Simulation summary

Formula	Space group	Case	lab value	Functional	Remark	Result
WVO4	Cmmm	spins ferromagnetic	-	TPSS	-	density of states N(E) averaged over approximately E<sub>F</sub> ± 0.4 eV 0.385 states/eV per atom; spin polarization P close to the Fermi level 55.88 %; largest atomic spin magnetic moment 1.434 Bohr magnetons
nitratine (sodium nitrate)	R-3c, No. 167	at p = 6 GPa	NaNO3 (R-3c) at ambient pressure: volume = 12.50 Å³/atom (diffraction)	DFT-PBE	-	V/N 11.2 Å³/atom
nickel disilicide	Fm-3m, No. 225	biaxially strained by -1.2% in the (001) plane	-	DFT (LDA)	-	lowest optical phonon frequency at Γ (imaginary shown as negative) 315.2 cm-1
Ba2SrTi3O9	P3m1	+2% uniaxial strain along [1-100]	-	MACE-MPA-0+D3(BJ) (machine-learned potential)	-	V/N 12.9 Å³/atom
wurtzite ZnO	P63mc	-	highest zone-centre phonon = 551.7 cm⁻¹ (single crystal, 10 K, inelastic neutron scattering)	DFT-PBEsol	without LO-TO splitting	top zone-centre optical mode 535 cm-1
NbSiC<sub>2</sub>	R3m, No. 160	-	-	PET-OMat-S (machine-learned potential)	-	isotropic shear modulus μ (Hill approximation) 81.03 GPa; Young's modulus E in the Hill approximation 211.9 GPa; second-order elastic constant C<sub>11</sub> 326.9 GPa; second-order elastic constant C<sub>12</sub> 108.2 GPa; second-order elastic constant C<sub>13</sub> 101.1 GPa; second-order elastic constant C<sub>33</sub> 383.3 GPa
In<sub>4</sub>BP<sub>3</sub>Sb<sub>2</sub>	R3m, No. 160	-	-	DFT-r2SCAN	-	calculated E<sub>g</sub> 0.00 eV
Re<sub>3</sub>MoGdSi<sub>2</sub>	Pnnm, No. 58	-	-	PBE+U	-	unit cell dimension a 7.176 Å; unit-cell parameter b 15.64 Å; c lattice constant 4.232 Å